DFT results

Experimentally, WSSe (alloy, P63/mmc) has an optical gap of 1.77 eV (1 layer, micro-photoluminescence peak). With HSE06@PBE, we obtain for a 2D sheet of WSSe (Cm, No. 8) (layer count 2) a calculated smallest direct gap of 2.128 eV. With PET-OMat-S (machine-learned potential), we obtain for W4Ta3Mo (Pm, No. 6) a volume of 17.2 Å³/atom. Calculations on CoNiCu2Al6 (P3m1, No. 156) with PET-OMat-S (machine-learned potential) yield a volume of 14.2 Å³/atom. Calculations on the (11-20) surface of CuPt-ordered In2AsSb (thickness t = 6.6 Å) with vdW-DF-C09 yield an ionization energy of 4.70 eV. Calculations on a sheet of ScSbSeTe2 (R3m) (1 layer) with DFT-LDA (remark: doubtful: it includes the strain energy of another functional's geometry) yield a formation energy of -0.69 eV/atom. Experiment gives Ni (Fm-3m) a mean surface energy of 1.9 J/m² (at high temperature, weighted wire creep). With SevenNet-l3i5 (machine-learned potential), we obtain for the (10-10) surface of hcp nickel (thickness t = 10.8 Å) a surface energy of 2.11 J/m2. With B3LYP, we obtain for Sc2SnGeSb2Te8 (C222) (remark: doubtful: it includes the strain energy of another functional's geometry) an energy of mixing from ScGeSbTe4 and ScSnSbTe4 in the I-4m2 structure of 0.013 meV/atom. With PET-MAD-S 1.6 (machine-learned potential), we obtain for the (11-20) surface of Ga2NAs (R3m) (3.6 Å film) a surface energy of 0.22 J/m2.